Computed values

With r²SCAN, we obtain for CoPd4Zn (space group P4/mmm) (remark: doubtful: the cell isn't fully relaxed) an electronic density of states near the Fermi level (within about 0.2 eV) of 0.683 states/eV per atom, a spin polarization ratio near the Fermi energy of -57.22 %, a highest spin moment of any atom of 2.323 Bohr magnetons and an orbital magnetic moment μL of the most magnetic species of 0.092 Bohr magnetons. Calculations on LaAu4Al3 (space group P4/mmm) (using the LaAu4Ga3 cell parameters) with r²SCAN yield a polycrystalline shear modulus in the Voigt-Reuss-Hill approximation of 26.58 GPa, an E_VRH of 73.25 GPa, a stiffness matrix element C11 of 142.4 GPa, a stiffness matrix element C12 of 53.44 GPa, a stiffness matrix element C13 of 90.36 GPa and a stiffness matrix element C33 of 167.8 GPa. With BLYP, we obtain for SrLaLiSTe2 (space group Cmcm) (remark: doubtful: it includes the strain energy of another functional's geometry) an enthalpy of formation of -1.75 eV atom⁻¹. Calculations on BaSrLi2Sb2 (space group P-3m1) with GGA-PBEsol yield a theoretical VBM–CBM gap of 0.46 eV. With r2SCANh, we obtain for Cu2HgSiS4 (space group I-42m) (pressurized to 4 GPa) a theoretical VBM–CBM gap of 1.57 eV. Calculations on Ni3Au3Sn2 (space group Pm) with r²SCAN yield a minimum distance from Sn to its nearest neighbors of 2.556 Å and a d_max from Sn to its first coordination shell of 3.139 Å. Calculations on Ti4IrCo (space group P4/mmm) (strained +2.4% in shear between [100] and [001]) with r²SCAN (remark: doubtful) yield a magnetization M of 0.08 μ_B/atom. As measured, unstrained La3Te4 (I-43d) has a volume of 31.88 Å³/atom (diffraction). Calculations on La3Te4 (space group I-43d) (-2% uniaxial strain along [110]) with MACE-MPA-0 (machine-learned potential) yield a cell volume per atom of 32.4 Å³/atom. With GGA-PBEsol, we obtain for BaSrCaRuO6 (space group F-43m) (remark: not the ground state) an electronic density of states near the Fermi level (within about 0.2 eV) of 0.482 states/eV per atom, a spin polarization ratio near the Fermi energy of 74.20 % and a highest spin moment of any atom of 1.166 Bohr magnetons. Calculations on C2H6Hg (space group P21/c) (pressurized to 1.5 GPa) with PBEsol+D3(BJ) yield a direction-averaged hole mass mh (harmonic mean) of 1.408 m₀. Calculations on Sc4Co2NiZn (space group R-3m) with MACE-MPA-0 (machine-learned potential) yield a cell volume per atom of 16.2 Å³/atom. Calculations on SrCuSb2 (space group P4/nmm) with HSE (remark: doubtful: it includes the strain energy of another functional's geometry) yield an enthalpy of formation of -0.57 eV atom⁻¹. Calculations on Mg3Be4STe6 (space group R3m) with r²SCAN yield a direction-averaged hole mass mh (harmonic mean) of 0.511 m₀. Calculations on ordered Zr0.75Ti0.25Sb (space group P3m1) with GGA-PBEsol (remark: without LO-TO splitting) yield a highest Γ-point phonon frequency of 250 1/cm. Calculations on Al4N2AsSb (space group P3m1) (pressurized to 20 GPa) with PBEsol+D3(BJ) yield an electronic density of states near the Fermi level (within about 0.2 eV) of 0.239 states/eV per atom. Calculations on Ce2Se2BrCl (space group P-4m2) with OFR2 yield a cell volume per atom of 24.7 Å³/atom. With MACE-MPA-0 (machine-learned potential), we obtain for Ca2YO3 (space group P-3m1) a polycrystalline shear modulus in the Voigt-Reuss-Hill approximation of 65.54 GPa, an E_VRH of 163.3 GPa, a stiffness matrix element C11 of 190.7 GPa, a stiffness matrix element C12 of 53.95 GPa, a stiffness matrix element C13 of 65.56 GPa and a stiffness matrix element C33 of 216.4 GPa. Calculations on C4H10Cl2N10Zn (space group C2/c) (under biaxial strain of +1.2% in the (001) plane) with rVV10 (remark: doubtful) yield a direction-averaged hole mass mh (harmonic mean) of 7.053 m₀. Calculations on Cr3P4 (space group Immm) with GGA-PBEsol yield a cell volume per atom of 11.9 Å³/atom. When Hf2Co (E9_3, Fd-3m) is measured, the band gap is 0 eV (a metal, no gap). Calculations on Hf2Co (space group I4/mcm) with HSE12+SOC yield a theoretical VBM–CBM gap of 0.00 eV. Experiment gives CuAlO2 (R-3m) a volume of 10.04 Å³/atom (diffraction). Calculations on delafossite CuAlO2 (space group R-3m) with HSE yield a cell volume per atom of 10.0 Å³/atom. With SevenNet-l3i5 (machine-learned potential), we obtain for HfPdCu (space group I4mm) an enthalpy of formation of -0.57 eV atom⁻¹. With OFR2, we obtain for VCrRh10 (space group Imm2) an electronic density of states near the Fermi level (within about 0.4 eV) of 1.129 states/eV per atom. Calculations on CaFeSb2O6 (space group R3) with LAK (remark: doubtful: it includes the strain energy of another functional's geometry) yield an enthalpy of formation of -1.88 eV atom⁻¹.